Computed values

Calculations on a (010) slab of Fe3CoPtNi intermetallic (Amm2) (3.7 Å slab) with PBE yield a magnetization M of 1.98 μ_B/atom. Calculations on a (110) slab of MnCrGa2 intermetallic (Fm-3m) (6.2 Å slab) with LDA yield a magnetization M of 1.20 μ_B/atom. Calculations on Fe3Ni2 intermetallic (C2/m) with LDA yield a magnetization M of 1.81 μ_B/atom. Experiment gives Fe0.6Ni0.4 (alloy, Fm-3m) a saturation moment per atom of 1.78 μB (magnetisation). With PBEsol, we obtain for a (010) slab of PdNi3 intermetallic (P2_1/m) (3.6 Å slab) a magnetization M of 0.65 μ_B/atom. Calculations on SrYTiB2O7 (R3) with PBE yield a magnetization M of 0.08 μ_B/atom. With PBE+rVV10L, we obtain for a (100)-oriented film of PdNi5 intermetallic (approximately 8 Å thick, {110} in cubic notation, with platinum replacing the outermost nickel) a magnetization M of 0.47 μ_B/atom. Calculations on a 2D sheet of Ti2Cl3Br3 (R3) (1 layer thick) with optB88-vdW yield a magnetization M of 0.25 μ_B/atom. Calculations on CrGe2S3 (Immm) with LDA yield a magnetization M of 0.67 μ_B/atom. With PBE, we obtain for a (001)-oriented film of Fe (iron) (about 13 Å thick, with tantalum in place of the outermost iron) a magnetization M of 1.67 μ_B/atom. With PBEsol, we obtain for a (100) slab of ThCo2Sn2 intermetallic (P4/nmm) (6.6 Å slab) a magnetization M of 0.11 μ_B/atom. Calculations on a (100) slab of lithium cobalt arsenide (LiCoAs) (P4/nmm) (3.8 Å slab) with PBE yield a magnetization M of 0.29 μ_B/atom. Calculations on K2RhF6 (potassium hexafluororhodate(IV)) (P-3m1) with PBEsol yield a magnetization M of 0.11 μ_B/atom. Calculations on the (110) surface of Co (Fm-3m) (7.4 Å film) with PBE yield a magnetization M of 1.67 μ_B/atom. With r²SCAN, we obtain for a 2D sheet of CrTa3Te3Se5 a magnetization M of 0.10 μ_B/atom. With PBEsol, we obtain for a (110) slab of beryllium cobalt nickel germanide (BeCoNiGe) (F-43m) (7.7 Å slab) a magnetization M of 0.00 μ_B/atom. With PW91, we obtain for ramsdellite manganese dioxide (Pnma) (remark: not the ground state) a magnetization M of 1.00 μ_B/atom.